Calculated properties

Cs2MnS2 [Ibam] (+0.75% uniaxial deformation along [001]) was studied in DFT (PBEsol), where its largest spin moment on one atom equals 4.159 μB, its energy relative to the unstrained cell equals 0.219 meV/atom and its uniaxial stress, positive in tension equals 0.330 GPa.
Within DFT (PBE), MgCuPI [P4/mmm] is found to have an energy of formation of -0.06 eV per atom.
Within SevenNet-l3i5 (machine-learned potential), Ag2PdSn [Pm] (remark: without LO-TO splitting) is found to have a top optical phonon of 153 cm⁻¹.
Within PET-MAD-S 1.6 (machine-learned potential), 4H-zinc sulfide [P63mc] (under biaxial strain of +1.5% in the (0001) plane, other dimensions fixed) is found to have an energy relative to the unstrained cell of 4.808 meV/atom and a mean in-plane stress, positive in tension of 2.540 GPa.
Within DFT (PBE), VWO4 [Pmn21] is found to have a density of 7.639 g/cm³, a mean distance to the nearest neighbour of 1.938 Å, a lattice constant a of 2.843 Å, a lattice constant b of 9.541 Å, a lattice constant c of 4.789 Å and a mean distance from the V site to its 6 nearest neighbours of 1.977 Å.
La2IrAuSi2 [Imm2] (-1.5% uniaxial deformation along [100]) was studied in PET-OMAD-S (machine-learned potential), where its energy relative to the unstrained cell equals 0.895 meV/atom and its uniaxial stress, positive in tension equals -0.805 GPa.
Within LAK, BaSrZrTiO6 [Pmm2] (-1.6% uniaxial deformation along [001]) is found to have a calculated band gap of 2.91 eV.
Within DFT (PBEsol), PtCu4 [Immm] (+2.4% biaxial strain in the (001) plane) is found to have a density of states within about 0.2 eV of the Fermi level of 0.361 states/eV per atom, an energy relative to the unstrained cell of 11.21 meV/atom and a mean in-plane stress, positive in tension of 6.032 GPa.
In the lab, ScN (Fm-3m) shows a bulk modulus of 221 GPa (powder, synchrotron XRD in a diamond anvil cell to 53.9 GPa). ScN [Fm-3m] (on the lattice of InN) was studied in DFT-LDA, where its bulk modulus equals 130 GPa.
ZrTa5C6 [P2/m] (-3% isotropic strain within the (001) plane) was studied in DFT (PBEsol), where its calculated band gap equals 0.00 eV.
BeAl [Pm-3m] was studied in DFT-LDA, where its density of states within about 0.2 eV of the Fermi level equals 0.327 states/eV per atom, its mean Fermi velocity equals 13.62 10⁵ m/s and its energy relative to the P-6m2 structure equals -47.52 meV/atom.
TaOsAgZn [P4mm] (under 8 GPa pressure) was studied in revTPSS, where its density of states within about 0.2 eV of the Fermi level equals 0.494 states/eV per atom and its mean Fermi velocity equals 4.036 10⁵ m/s.
Within DFT (PBE), an atomically thin sheet of CrOBr (chromium oxybromide) is found to have a largest spin moment on one atom of 2.578 μB.
alpha-gallium (under biaxial strain of -3.6% in the (001) plane, other dimensions fixed) was studied in DFT (PBEsol), where its mean distance to the nearest neighbour equals 2.424 Å, its shortest distance from Ga to its first shell of neighbours equals 2.424 Å and its longest distance from Ga to its first shell of neighbours equals 2.686 Å.
SrO2 (strontium peroxide) [I4/mmm] was studied in r2SCAN meta-GGA, where its calculated smallest direct gap equals 3.498 eV.
Within PBE+U, double perovskite Sr2CoTeO6 is found to have a net moment of 0.00 μB per atom.
Within SevenNet-0 (machine-learned potential), NiPt [R-3m] (-1% biaxial strain in the (0001) plane) is found to have an energy relative to the unstrained cell of 3.816 meV/atom and a mean in-plane stress, positive in tension of -4.638 GPa.
RuCoAl2 [P4/mmm] was studied in MACE-MPA-0 (machine-learned potential), where its elastic constant C44 equals 117.3 GPa, its Poisson's ratio (Hill average) equals 0.240, its longitudinal speed of sound in a polycrystal equals 6.954 km/s, its transverse speed of sound in a polycrystal equals 4.067 km/s and its elastic Debye temperature equals 576.1 K.
PbSnO3 (lead metastannate) [Pm-3m] (lattice fixed to that of PbTiO3) was studied in BLYP (remark: without LO-TO splitting), where its top optical phonon equals 801 cm⁻¹.
Within DFT (PBEsol), HfNbN2 [Imma] is found to have a volume of 10.9 Å³ per atom.
ordered Mg0.75Zn0.25O [Pm-3m] was studied in r2SCAN+D4, where its volume equals 9.3 Å³ per atom.
ZrTaGe2 [Pmm2] (-2.4% uniaxial deformation along [010]) was studied in DFT (PBE), where its volume equals 18.3 Å³ per atom.
Within DFT (PBE), AgBiO2 [R-3m] is found to have a lattice constant a of 3.696 Å, a lattice constant c of 19.22 Å, a density of 7.643 g/cm³, a mean distance to the nearest neighbour of 2.158 Å, a shortest distance from Bi to its first shell of neighbours of 2.415 Å and a longest distance from Bi to its first shell of neighbours of 2.415 Å.
BiMn2SbO6 [R3] was studied in HSE06 hybrid DFT, where its largest spin moment on one atom equals 4.051 μB.
NbMoS2Se2 [P-6m2] was studied in GFN1-xTB (tight binding), where its volume equals 17.6 Å³ per atom.
GaSb (gallium antimonide) [P4/mmm] (under 3 GPa pressure) was studied in DFT (PBEsol), where its density of states within about 0.2 eV of the Fermi level equals 0.454 states/eV per atom.
Zr3MoN2 [Imm2] was studied in MACE-MPA-0 (machine-learned potential), where its shear modulus (Hill average) equals 71.58 GPa, its Young's modulus (Hill average) equals 188.6 GPa, its Poisson's ratio (Hill average) equals 0.318, its longitudinal speed of sound in a polycrystal equals 6.095 km/s, its transverse speed of sound in a polycrystal equals 3.151 km/s and its elastic Debye temperature equals 423.4 K.
Ga3As2Sb [Imm2] was studied in DFT (PBEsol) (remark: doubtful: the gap is so narrow that the bands may be crossed or inverted), where its calculated band gap equals 0.07 eV.
ZrMoSiGe [Pmmm] was studied in r2SCAN meta-GGA, where its volume equals 16.6 Å³ per atom.
In the lab, unstrained AuCu3 (fcc, Fm-3m) shows a Young's modulus of 114.74 GPa (polycrystal). In the lab, unstrained AuCu3 (fcc, Pm-3m) shows a C11 of 190.7 GPa (single crystal, ordered), a C12 of 138.3 GPa (single crystal, ordered) and a C44 of 66.3 GPa (single crystal, ordered). Within PW91, L12 AuCu3 [Pm-3m] (on the lattice of PdCu3) is found to have a density of states within about 0.2 eV of the Fermi level of 0.277 states/eV per atom, a shear modulus (Hill average) of 60.51 GPa, a Young's modulus (Hill average) of 165.8 GPa, an elastic constant C11 of 248.5 GPa, an elastic constant C12 of 194.5 GPa and an elastic constant C44 of 103.0 GPa.
NbAl2 [I4/mmm] (lattice fixed to that of MoAl2) was studied in DFT (PBEsol), where its mean distance to the nearest neighbour equals 2.682 Å and its mean distance from the Nb site to its 14 nearest neighbours equals 2.888 Å.
Measurements on AuBr (I41/amd) find a volume of 27.85 Å³/atom (diffraction). Within r2SCAN meta-GGA, AuBr (gold(I) bromide) [Fm-3m] is found to have a volume of 23.8 Å³ per atom.